Compound, Space group, Case, Functional, Remark, Result, experiment
Cs2Sr2PBi, P4mm, -, r2SCAN, -, unit-cell edge length a 5.562 angstrom; cell length c 8.655 angstrom; mass density 4.224 g/cm³; average nearest-neighbor distance 3.368 angstrom; mean interatomic distance between bismuth and its 4 nearest neighbouring atoms 3.361 angstrom, -
ordered MgS0.5Se0.5, P-4m2, -, PET-OMat-S (machine-learned potential), -, mean atomic volume 25 Å³/atom, -
rock-salt tantalum carbide, -, -, r2SCAN+SOC, -, mean atomic volume 11 Å³/atom, volume 11.04 Å³/atom (diffraction)
wurtzite MgTe, P63mc, -1% uniaxial strain along [11-20], BLYP, -, "strain energy 0.473 meV atom⁻¹; uniaxial stress (+ tensile, − compressive) -0.393 GPa", -
Na2LaScSeS3, Pm, -, r2SCAN, doubtful, electron band mass 0.73 mₑ, -
Ag2ZnGeS4, Pc, -, HSE06, -, mean interatomic distance between germanium and its 4 nearest neighbouring atoms 2.229 angstrom, -
ordered Sr0.75Ca0.25H2, I4/mmm, -, PBEsol, -, C33 76.19 GPa; C44 26.14 GPa; Poisson's ratio (Voigt–Reuss–Hill average) 0.224; aggregate compressional wave velocity V_P 5.180 km/s; polycrystalline transverse sound velocity 3.088 km/s; θ_D from the mean sound velocity 409.5 K, -
ScGa2AlSb4, C2/m, -, MACE-MPA-0 (machine-learned potential), without LO-TO splitting, top zone-centre optical mode 194 cm⁻¹, -
In2SSe2, Cc, -, PBEsol, -, highest Gamma-point phonon wavenumber of the calculated cell 335.1 cm⁻¹, -
Ba2CaAu, P4/mmm, -, HSE06, -, DOS within ~0.2 eV of E_F 0.994 states/eV per atom; Fermi-surface average of v_F 3.113 10⁵ m/s; G_VRH 10.18 GPa; Young's modulus (Voigt–Reuss–Hill average) 25.83 GPa; C11 38.14 GPa; C12 7.60 GPa, -
Ca2VO4, I4/mmm, -, rMS-RPBEl, -, mean atomic volume 12 Å³/atom, -
RbYIn2F6, R3, -, HISS, -, theoretical band gap 4.5 eV, -